1. ordered Ga0.75Al0.25Sb (P3m1, no. 156): PET-OMAD-S (machine-learned potential) (remark: without LO-TO splitting) highest Γ-point phonon frequency 313 cm^-1
2. Co4NiSi10 (I4/m): GFN1-xTB (tight binding) (remark: without LO-TO splitting) highest Γ-point phonon frequency 385 cm^-1
3. Ba3Ca3AlBiO2 (P-4m2, no. 115): DFT-PBE (remark: without LO-TO splitting) highest Γ-point phonon frequency 354 cm^-1
4. WSn2 (P6_422, no. 181): MACE-MPA-0 (machine-learned potential) (remark: without LO-TO splitting) highest Γ-point phonon frequency 154 cm^-1
5. GaAlNSb (Pmm2, no. 25): SevenNet-0 (machine-learned potential) (remark: doubtful: it relaxed to a cell whose proportions differ from the given one's by over 8%; without LO-TO splitting) highest Γ-point phonon frequency 621 cm^-1
6. SrBiSbO6 (P312, no. 149), 15 GPa: DFT-PBEsol (remark: without LO-TO splitting) highest Γ-point phonon frequency 696 cm^-1
7. half-Heusler ZrPdSn: DFT-PBE (remark: without LO-TO splitting) highest Γ-point phonon frequency 188 cm^-1
8. Rb3K3Cu2O2 (P-4m2): AM05 (remark: without LO-TO splitting) highest Γ-point phonon frequency 282 cm^-1
9. WMo2 (Fmmm, no. 69), +1.5% (001) biaxial strain: DFT-r2SCAN (remark: without LO-TO splitting) highest Γ-point phonon frequency 240 cm^-1
10. CuGaTi2Se6 (P4/mmm, no. 123): MACE-MPA-0 (machine-learned potential) (remark: without LO-TO splitting) highest Γ-point phonon frequency 233 cm^-1
11. Fe2PtCo (I4/mmm, no. 139): EAM (force field) (remark: without LO-TO splitting) highest Γ-point phonon frequency 268 cm^-1
12. B2Al4PAs5 (Cm, no. 8): MACE-MPA-0 (machine-learned potential) (remark: without LO-TO splitting) highest Γ-point phonon frequency 439 cm^-1
13. rosiaite-type lead metaantimonate, +2.4% (10-10) biaxial strain: DFT-r2SCAN (remark: without LO-TO splitting) highest Γ-point phonon frequency 649 cm^-1
14. TiHfCN (P4/mmm, no. 123), +1% (001) biaxial strain: PET-OMat-S (machine-learned potential) (remark: without LO-TO splitting) highest Γ-point phonon frequency 590 cm^-1
15. VS2 (vanadium(IV) sulfide), two-dimensional structure, biaxial in-plane strain ε = +3%: DFT-PBE (remark: without LO-TO splitting) highest Γ-point phonon frequency 402 cm^-1
16. CdPdAl2 (Fm-3m, no. 225): PET-OMAD-S (machine-learned potential) (remark: without LO-TO splitting) highest Γ-point phonon frequency 214 cm^-1
17. SnSe2, sheet: DFT-PBE (remark: without LO-TO splitting) highest Γ-point phonon frequency 250 cm^-1
18. CaF2-type cobalt disilicide: optB88-vdW (remark: without LO-TO splitting) highest Γ-point phonon frequency 321 cm^-1
19. In2GaAlO6 (R3, no. 146): DFT-PBEsol (remark: without LO-TO splitting) highest Γ-point phonon frequency 645 cm^-1
20. MoWSe6 (P4mm): DFT-PBE (remark: without LO-TO splitting) highest Γ-point phonon frequency 354 cm^-1
21. AuAgCd2 (Fm-3m, no. 225), using the AuAgZn2 cell parameters: optB88-vdW (remark: without LO-TO splitting) highest Γ-point phonon frequency 186 cm^-1
22. Ga2AlPAs2 (P3m1, no. 156): DFT-PBE (remark: without LO-TO splitting) highest Γ-point phonon frequency 397 cm^-1
23. Cs2NaScBr6 (Fm-3m, no. 225), using the Cs2NaScI6 cell parameters: DFT-PBEsol (remark: without LO-TO splitting) highest Γ-point phonon frequency 213 cm^-1
24. KCuO (F-43m, no. 216): DFT-PBE (remark: without LO-TO splitting) highest Γ-point phonon frequency 274 cm^-1
25. HfCrN2 (P-6m2, no. 187): DFT-PBEsol (remark: without LO-TO splitting) highest Γ-point phonon frequency 619 cm^-1
26. BiSbS2I2 (Pmn2_1, no. 31), under uniaxial strain of +1.5% in the [100] direction, other dimensions fixed: SevenNet-0+D3(BJ) (machine-learned potential) (remark: without LO-TO splitting) highest Γ-point phonon frequency 281 cm^-1
27. MnPdNi6 (P4/mmm, no. 123): PET-OMat-S (machine-learned potential) (remark: without LO-TO splitting) highest Γ-point phonon frequency 276 cm^-1
28. 2H-germanium, -1.5% uniaxial deformation along [11-20]: PET-OMAD-S (machine-learned potential) (remark: without LO-TO splitting) highest Γ-point phonon frequency 288 cm^-1; vs measured: unstrained Ge (4-layer polytype, P63/mmc): highest zone-centre phonon = 299 cm⁻¹ (powder, Raman)
29. AlOCl (aluminum oxide chloride) (Pmmn, no. 59), -2% uniaxial deformation along [100]: r2SCAN+rVV10 (remark: without LO-TO splitting) highest Γ-point phonon frequency 820 cm^-1
30. In2PAs (P-4m2), +2% uniaxial strain along [001]: GFN1-xTB (tight binding) (remark: without LO-TO splitting) highest Γ-point phonon frequency 324 cm^-1
31. moncheite (platinum ditelluride): DFT-r2SCAN (remark: without LO-TO splitting) highest Γ-point phonon frequency 168 cm^-1
32. ilmenite zinc tin trioxide: PET-OMat-S (machine-learned potential) (remark: without LO-TO splitting) highest Γ-point phonon frequency 583 cm^-1